First-principles data

Formula & Symmetry & Case & Functional & Remark & Result & experiment \\
\hline
CrPd$_{2}$Rh & P4/mmm, tetragonal & - & r2SCAN & doubtful & V/N 14 A^3/atom & - \\
In2Ga3N5 & R3m & +0.5% uniaxial strain along [11-20] & BLYP & - & calculated E$_{g}$ 0.3 eV & In2Ga3N5 (alloy, P63mc): band gap 2.05 eV (film, optical transmission) \\
Pd$_{3}$AgSn$_{2}$Sb$_{6}$ & R-3, rhombohedral & - & MACE-MPA-0 (machine-learned potential) & - & V/N 24 A^3/atom & - \\
MnPt2Ni3 & Pmmm & at 8 GPa & r2SCAN & - & DOS near E$_{F}$ (about ±0.2 eV) 0.785 states/eV per atom; spin polarization near E$_{F}$ -39.28 %; maximum site-projected spin moment 3.570 μ_B & - \\
trifluorophosphine & Ama2, orthorhombic & - & r2SCAN+D3(BJ) & - & V/N 16 A^3/atom & - \\
CsLuTe$_{2}$ & P6$_{3}$/mmc, hexagonal & - & LDA & - & V/N 35 A^3/atom & - \\
TiCo & Pm-3m & -2.4% uniaxial strain along [111] & PBEsol+DMFT & - & highest long-lived on-site d-electron moment in the paramagnetic (PM) phase 0.400 μ_B; largest instantaneous d-shell moment m$_{inst}$ 1.624 μ_B; QP mass enhancement 1.567 & - \\
A15 vanadium-gallium & Pm-3n, cubic & AFM, alternating (111) planes & LDA & doubtful & maximum site-projected spin moment 0.000 μ_B & - \\
Au$_{4}$In$_{3}$Sb & Pmmm, orthorhombic & - & PBEsol & doubtful: it relaxed to a cell whose proportions differ from the given one's by over 8% & V/N 22 A^3/atom & - \\
Cu$_{2}$InGaO$_{4}$ & P-6m2, hexagonal & - & HSE06 & - & effective mass of electrons 0.48 m_0 & - \\
Sc$_{3}$S$_{2}$ & R-3m, rhombohedral & - & SCAN & - & DOS near E$_{F}$ (about ±0.2 eV) 0.845 states/eV per atom & - \\
KGaSe$_{2}$ & I-42d, tetragonal & cell parameters taken from KInSe$_{2}$ & HSE06 & - & calculated min. direct gap 2.432 eV; hole effective mass (harmonic mean over directions) 0.753 m_0 & - \\
Cr$_{2}$Te$_{2}$ClI & Pmm2, orthorhombic & - & rev-vdW-DF2 & - & formation energy -0.5 eV/atom & - \\
Rb2Ge3Te5 & C2/m & - & PBEsol & - & formation energy -0.4 eV/atom & - \\
Sr2SI2 & P-3m1 & - & r2SCAN+D3(BJ) & - & density 4.130 g/cc; mean nearest-neighbor separation 3.140 angstrom; lattice parameter a 4.467 angstrom; cell parameter along the c axis 10.73 angstrom; S-site bond length averaged over the 6 nearest neighbours 3.076 angstrom & - \\
Y$_{2}$Zn$_{17}$ & R-3m, rhombohedral & +2.4% (0001) biaxial strain, out-of-plane dimension fixed & r2SCAN & - & mean nearest-neighbor separation 2.621 angstrom; shortest Zn nearest-neighbour distance 2.557 angstrom; distance from Zn to its farthest first-shell neighbor 3.219 angstrom & - \\
Pb5HgS3Te3 & P3m1 & - & PBEsol & doubtful: the gap is so narrow that the bands may be inverted & effective mass of electrons 0.27 m_0 & - \\
MnCo$_{7}$ & P-6m2, hexagonal & - & r2SCAN & doubtful & orbital contribution to the magnetic moment of the most magnetic element 0.013 μ_B & - \\
KLaSn$_{2}$O$_{6}$ & P4/mmm, tetragonal & - & vdW-DF-cx & - & lowest zone-centre optic mode frequency (negative when imaginary) 55.89 1/cm & - \\
Li$_{2}$MnSiSe$_{4}$ & I-42m, tetragonal & ε$_{biax}$ = +2.25% in the (001) plane & HSE06 & - & strain along the (001) plane normal -2.744 % & - \\
ordered MoS$_{0.5}$Se$_{1.5}$ & P3m1, trigonal & ε$_{biax}$ = -1.5% in the (0001) plane & PET-OMat-S+D3(BJ) (machine-learned potential) & without LO-TO splitting & highest-frequency Γ mode without LO–TO splitting 440 1/cm & - \\
CsFeF6 & R-3m & - & r2SCAN & - & formation energy -2.4 eV/atom & - \\
Rh$_{4}$Co$_{6}$NiRu & P-1, triclinic & - & HSE12s & - & calculated E$_{g}$ 0.0 eV & - \\
LaCdPO & R-3m & - & PBEsol & - & formation energy -1.8 eV/atom & - \\